DFT results

[HSE06] LiBSe2 (I-42d), at 1.5 GPa: calculated lowest direct bandgap = 2.719 eV
[GW (G0W0@HSE06)] ZnGeO3 ilmenite: calculated lowest direct bandgap = 5.489 eV
[mBEEF] Cu2BaO2 (I4_1/amd): calculated lowest direct bandgap = 1.877 eV
[MN12-SX] NaBC (P-6m2): calculated lowest direct bandgap = 1.732 eV
[HSE06] CsSnTlCl6 (P312): calculated lowest direct bandgap = 2.473 eV
[HSE06] SrSiO3 (R-3): calculated lowest direct bandgap = 7.275 eV
[HSE06] Zn3Cd3MgS7 (R3m): calculated lowest direct bandgap = 2.593 eV
[MS1] Zn2MgO3 (I-4m2), under biaxial strain of +1% in the (001) plane: calculated lowest direct bandgap = 1.742 eV [lab value: Zn2MgO3 (alloy, P63mc): band gap 3.99 eV (film, optical transmission)]
[HSE06] Zn3HgS4 (P3m1): calculated lowest direct bandgap = 1.931 eV
[r2SCAN] ScPbO2F (P2_1/m): calculated lowest direct bandgap = 3.503 eV
[HSE06] Ge2LaNbO6 (R3): calculated lowest direct bandgap = 3.550 eV
[revM06] YLi2RbCl6 (R-3): calculated lowest direct bandgap = 8.275 eV